Simulation summary

Task: estimate the DFT-LDA result for S incorporated on the As sublattice (S$_{As}$) in Si$_3$As$_4$ (P-43m) (site fraction 1/16).
Answer: a-axis length 5.233 angstrom, mean distance between the dopant and its 3 nearest neighbours 2.297 angstrom and volume change per atom -1.128 %

Task: estimate the BLYP result for the (11-20) face of ordered InP$_{0.5}$As$_{0.5}$ (P3m1) (8.4 Å slab) (remark: doubtful: it includes the strain energy of another functional's geometry).
Answer: specific surface energy 0.30 J m-2

Q: What does DFT (PBEsol) give for the (11-20) face of delafossite PdCoO$_2$ (R-3m) (7.2 Å slab)?
A: The work function φ is 4.63 eV.
In experiments on PdCoO2 (R-3m), the work function is 7.8 eV (single crystal, (0001) face, scanning tunnelling microscopy).

Task: estimate the PET-MAD-S 1.6 (machine-learned potential) result for WSTe (Pm) (remark: doubtful: it includes the strain energy of another functional's geometry).
Answer: ΔH$_f$ -0.38 eV per atom

Task: estimate the PBE+D3(BJ) result for WMoTe4 (Pmn21).
Answer: a-axis length 3.488 angstrom, lattice parameter b 6.288 angstrom, lattice parameter c 13.44 angstrom, calculated density 8.904 g/cm^3, average distance from each atom to its closest neighbor 2.740 angstrom and average interlayer distance d 6.718 angstrom

Task: estimate the PET-OMat-S (machine-learned potential) result for PdNi$_3$Ge$_2$Si$_2$ (Pm).
Answer: Voigt–Reuss–Hill shear modulus 51.18 GPa and Hill-averaged Young's modulus 136.7 GPa

Task: estimate the DFT-LDA result for the (11-20) surface of CdZn2Se3 (P3m1) (4.0 Å film).
Answer: average distance from each atom to its closest neighbor 2.370 angstrom, separation of the film's two opposite outermost atomic planes 2.724 angstrom and separation of the closest pair of atoms 2.331 angstrom

Q: What does HSE06 hybrid DFT give for ordered Sb$_2$Se$_{1.5}$Te$_{1.5}$ (P-1) (remark: doubtful: the step to a band edge, which was taken from another method's bands, may not hold here)?
A: The calculated electronic band gap is 0.00 eV.
Measurements on Sb2Se1.5Te1.5 (alloy) find an optical gap of 0.09 eV (optical properties).

Task: estimate the DFT (PBE) result for In4AlP5 (R3m) (remark: doubtful: it includes the strain energy of another functional's geometry).
Answer: ΔH$_f$ -0.31 eV per atom

Task: estimate the DFT-LDA result for Sn incorporated on the Sb sublattice (Sn$_{Sb}$) in ordered GaP$_{0.5}$Sb$_{0.5}$ (P-4m2) (25% Sn-doped).
Answer: calculated gap between the highest occupied and lowest unoccupied levels 0.000 eV

Q: What does HSE06@PBE give for the (100) face of ordered In$_{0.5}$Al$_{0.5}$N (Pmn2$_1$) (8.2 Å slab)?
A: The E$_{vac}$ − E$_{VBM}$ is 6.25 eV.

Task: estimate the r2SCAN meta-GGA result for Al$_6$SbP$_2$As$_3$ (Cm) (remark: doubtful: it includes the strain energy of another functional's geometry).
Answer: ΔH$_f$ -0.58 eV per atom